DFT results

Compound & Space group & Case & Functional & Remark & Result & observed \\
\hline
cubic K2SiF6 & Fm-3m & +3% uniaxial strain along [111], other dimensions held & r2SCAN & without LO-TO splitting & maximum zone-center phonon frequency (no LO-TO splitting) 732 cm^-1 & unstrained K2SiF6 (cubic, Fm-3m): highest zone-centre phonon = 722 cm⁻¹ (powder, infrared and INS) \\
K2PO3F & Pnma & +2.4% uniaxial strain along [100], other dimensions held & r2SCAN & - & E(ε) − E(0) 1.026 meV/atom; uniaxial stress (+ tensile, − compressive) 1.233 GPa & - \\
ZnCo2Ge & Fm-3m & - & vdW-DF-cx & doubtful: it includes the strain energy of another functional's geometry & E$_f$ -0.21 eV atom⁻¹ & - \\
Zr$_2$N$_2$O & Pnma, orthorhombic & - & MACE-MPA-0 (machine-learned potential) & - & V/N 11.6 Å³ per atom & - \\